Simulation summary

Formula	Space group	Case	Functional	Remark	Result	expt.
MnCr	P4/mmm	3 + 3 superlattice	r2SCAN	doubtful	mean density of states in a window of roughly ±0.4 eV centred on E_F 0.620 states/eV per atom; near-E_F spin polarization -29.54 %; largest local magnetic moment (spin contribution) 3.632 Bohr magnetons	-
ordered Sc0.5Al0.25Ga0.25N	Pm	1 + 1 superlattice	LDA	-	electron effective mass m* 0.35 mₑ	-
CaPd2GeSi	I4mm	-	HISS	-	theoretical band gap E_g 0.0 eV	-
LiCuAl2Se2S2	P-4	2 + 2 superlattice	PET-OMat-S (machine-learned potential)	-	average volume per atom 21 Å³ per atom	-
ordered Mo0.5W0.5Al5	P312	1 + 1 superlattice	r2SCAN	-	mass per unit volume 5.030 g/cm^3; average distance from each atom to its closest neighbor 2.736 Å; cell parameter a 4.871 Å; lattice constant c 8.832 Å; mean bond length at the W site for 12-fold coordination 2.774 Å; mean bond length at the Mo site for 12-fold coordination 2.773 Å	-
CsKCAs2	C2/m	2 + 2 superlattice	r2SCAN	doubtful	electron effective mass m* 1.36 mₑ	-
ordered Hf0.5Ti0.5S2	P-6m2	1 + 1 superlattice	HSE06+D3(BJ)	-	theoretical band gap E_g 0.6 eV	-
Rh3Sn	Pm-3m	-	PBEsol	-	mean density of states in a window of roughly ±0.4 eV centred on E_F 1.115 states/eV per atom	-
PbZrO3	Amm2	-	MACE-MPA-0+D3(BJ) (machine-learned potential)	-	formation enthalpy -2.6 eV atom⁻¹	-
Lu2NbVCo8	P-4m2	1 + 1 superlattice	r2SCAN	doubtful	formation enthalpy -0.1 eV atom⁻¹	-
PbCu2O3	Pmmn	-	PBEsol	-	shear sound speed (polycrystalline) 1.663 km s⁻¹; Debye temperature Θ_D from the average sound velocity 230.8 K	-
SrO2	C2/c	-	evGW0@r2SCAN	-	theoretical band gap E_g 6.5 eV	-
ScTe	P63/mmc	-	LDA	doubtful: it includes the strain energy of another functional's geometry	formation enthalpy -1.2 eV atom⁻¹	-
CuNiZn2Ge	P2/m	1 + 1 superlattice	r2SCAN	-	average volume per atom 14 Å³ per atom	-
HfPdSi	Pnma	-	r2SCAN	-	average volume per atom 16 Å³ per atom	volume 16.05 Å³/atom (diffraction)
Ni2CuSn	Amm2	-	LDA	doubtful: it includes the strain energy of another functional's geometry	formation enthalpy -0.2 eV atom⁻¹	-
MgHfZrIn	Pmma	1 + 1 superlattice	PET-OMAD-S (machine-learned potential)	-	compression modulus 83 GPa	-
SrSiO3	Pm-3m	-	BEEF-vdW	-	median energy of optical excitations 11.17 eV	-
MnMoIr6	P-3m1	2 + 2 superlattice	TM	doubtful: it includes the strain energy of another functional's geometry	formation enthalpy -0.2 eV atom⁻¹	-
AgGa3AsPSe2	Pm	2 + 2 superlattice	PET-MAD-S 1.6 (machine-learned potential)	-	compression modulus 61 GPa	-
Mg2YAg	F-43m	-	r2SCAN	-	average volume per atom 22 Å³ per atom	-
LiNbO3-type MgTiO3	R3c	-	SevenNet-l3i5 (machine-learned potential)	-	compression modulus 154 GPa	MgTiO3 (R-3): bulk modulus 161 GPa (single crystal, high-pressure single-crystal X-ray diffraction)
Nb5Mn	Cmmm	-	r2SCAN	-	average volume per atom 17 Å³ per atom	-
VFe2Ni2	C2/m	-	MACE-MPA-0 (machine-learned potential)	not the ground state	Debye temperature Θ_D from the average sound velocity 432.2 K	-
Ni2Ga2Al	P-3m1	-	HSE06	-	mean density of states in a window of roughly ±0.4 eV centred on E_F 0.214 states/eV per atom	-
Ga2VPO8	P-4	1 + 1 superlattice	r2SCAN	-	median energy of optical excitations 8.669 eV	-
Sr3Ca3Sn2O	P-3m1	2 + 2 superlattice	PBEsol	doubtful: the average over energy may be far from the value at the Fermi level itself, and can even change the other way	mean density of states in a window of roughly ±0.4 eV centred on E_F 0.329 states/eV per atom	-
2H-NbS2	-	-	rVV10	-	average volume per atom 20 Å³ per atom	-
BaEuCu2Se2F2	P4mm	1 + 1 superlattice	PBEsol	-	average volume per atom 18 Å³ per atom	-
PdAu	Pm-3m	1 + 1 superlattice	PET-OMat-S (machine-learned potential)	-	average volume per atom 17 Å³ per atom	-
inverse perovskite Sc3InN	-	-	mBEEF	doubtful: it includes the strain energy of another functional's geometry	formation enthalpy -1.2 eV atom⁻¹	-
YPtSiGe	C2/m	2 + 2 superlattice	r2SCAN	-	mass per unit volume 8.490 g/cm^3; average distance from each atom to its closest neighbor 2.591 Å; cell parameter a 17.12 Å; b lattice parameter 4.127 Å; lattice constant c 8.520 Å; lattice angle β of the conventional cell 90.02 deg	-